Within r2SCAN+rVV10, copper cadmium lead oxide (Cu$_2$CdPbO$_4$) in P4mm is found to have a density of states within about 0.2 eV of the Fermi level of 0.274 states/eV per atom and a spin polarisation near the Fermi level of -14.53 %.

barium cobalt oxide (BaCoO$_2$) in P3$_1$21 was studied in PBEsol, where its density of states within about 0.4 eV of the Fermi level equals 0.587 states/eV per atom, its spin polarisation near the Fermi level equals -82.41 % and its largest spin moment on one atom equals 2.336 μB.

CGeSi$_6$ in R3 (-3% biaxial strain in the (0001) plane, other dimensions held) was studied in PBEsol, where its density of states within about 0.2 eV of the Fermi level equals 0.154 states/eV per atom.

BaSrHf2O6 in P4/mmm (P4/mmm order with 33% unlike pairs) was studied in PBE, where its volume equals 14 Å³/atom.

Mg$_4$SeTe$_3$ in P3m1 (+1% biaxial strain in the (0001) plane, other dimensions held) was studied in PBE (remark: without LO-TO splitting), where its highest zone-center phonon equals 288 cm-1.

GeNi$_4$Si$_3$ in R3 (-3.6% biaxial strain in the (0001) plane) was studied in PBE, where its density of states within about 0.2 eV of the Fermi level equals 0.477 states/eV per atom, its energy relative to the unstrained cell equals 24.62 meV/atom and its mean in-plane stress, positive in tension equals -8.633 GPa.

Within revPBE, VS2 in Pa-3 (-2% biaxial strain in the (001) plane) is found to have a magnetic moment of 0.5 μB/atom.

Within r2SCAN, zirconium hafnium oxide (ZrHf$_3$O$_8$) in Immm (on the lattice of ZrTi3O8) is found to have a calculated smallest direct gap of 4.643 eV.

Within PBEsol, hexagonal Cl$_3$Gd (+2% uniaxial strain along [0001]) is found to have a mean transverse strain of -0.994 %.

Within PBEsol, a 2D slab of S$_2$Se$_2$TaV is found to have a density of states within about 0.2 eV of the Fermi level of 0.531 states/eV per atom, a spin polarisation near the Fermi level of 13.28 % and a largest spin moment on one atom of 0.855 μB.

Within PBEsol, Ru$_2$Co$_5$Ni intermetallic in P4/mmm (on the lattice of Fe2Co5Ni) is found to have a mean distance to the nearest neighbour of 2.428 Å and a mean distance from the Ru site to its 12 nearest neighbours of 2.497 Å.

GeSi in P2$_1$/m (+2% biaxial strain in the (001) plane, other dimensions held) was studied in r2SCAN, where its electron effective mass equals 0.16 m_e.

Within r2SCAN, HfO$_8$Si$_2$Zr in P2 is found to have a volume of 11 Å³/atom.

Within rev-vdW-DF2, BrCl$_5$Na$_6$ in Cmmm (-0.5% biaxial strain in the (010) plane) is found to have a calculated band gap of 4.8 eV.

Ag (+1.5% uniaxial strain along [110]) was studied in SCC-DFTB (tight binding), where its volume equals 19 Å³/atom. Measurements on unstrained Ag (Fm-3m) find a volume of 17.05 Å³/atom (293 K, diffraction).

tantalum molybdenum carbide (Ta$_4$MoC$_5$) in C2/m was studied in PET-OMAD-S (machine-learned potential), where its bulk modulus equals 301 GPa.

Within PET-OMat-S (machine-learned potential), tantalum niobium phosphide (TaNb$_3$P$_4$) in Cmmm (remark: without LO-TO splitting) is found to have a highest zone-center phonon of 384 cm-1.

BN$_4$Sc$_3$ in Cmc2$_1$ was studied in LDA, where its hole mass (harmonic mean over directions) equals 1.249 m_e.

Within LDA, titanium chromium carbide (TiCrC) in P3m1 is found to have a calculated band gap of 0.0 eV.

Within PBEsol, Co$_4$NiAl$_5$ intermetallic in P4/m (-1.2% biaxial strain in the (001) plane) is found to have a volume of 11 Å³/atom.

Within PBE, CGe$_2$Se$_6$ in C222 is found to have a formation energy of 0.3 eV/atom.

Within PBE, InGaAlSb3 in Cm is found to have a volume of 32 Å³/atom.

Within PBEsol, C15 LaNi$_2$ in Fd-3m (-1.5% biaxial strain in the (001) plane) is found to have a density of states within about 0.2 eV of the Fermi level of 0.586 states/eV per atom, an energy relative to the unstrained cell of 2.893 meV/atom and a mean in-plane stress, positive in tension of -2.080 GPa.

Within PBEsol, anatase (O$_2$Ti) (+2% biaxial strain in the (001) plane) (remark: without LO-TO splitting) is found to have a highest zone-center phonon of 573 cm-1. In the lab, unstrained O2Ti (anatase, I41/amd) shows a highest zone-centre phonon of 639 cm⁻¹ (powder, Raman).